Simulation summary

According to rVV10, ordered W$_{0.5}$Mo$_{0.5}$S$_{0.5}$Te$_{1.5}$ (space group P3m1, #156) (+2.4% uniaxial strain parallel to [1-100]) (remark: without LO-TO splitting) has a top optical phonon of 366 cm⁻¹.

According to DFT (PBEsol), a two-dimensional structure of PbBi$_{2}$Te$_{4}$ (remark: without LO-TO splitting) has a top optical phonon of 145 cm⁻¹.

At the DFT (PBEsol) level, SrLaGaO$_{4}$ (space group I4mm, #107) (-1.5% (100) biaxial strain) (remark: without LO-TO splitting) shows a top optical phonon of 701 cm⁻¹. When unstrained SrLaGaO4 (alloy, I4/mmm) is measured, the highest zone-centre phonon is 663.2 cm⁻¹ (300 K, infrared reflectance fit).

According to DFT (PBE), TaWSe$_{8}$ (space group P422, #89) (remark: without LO-TO splitting) has a top optical phonon of 219 cm⁻¹.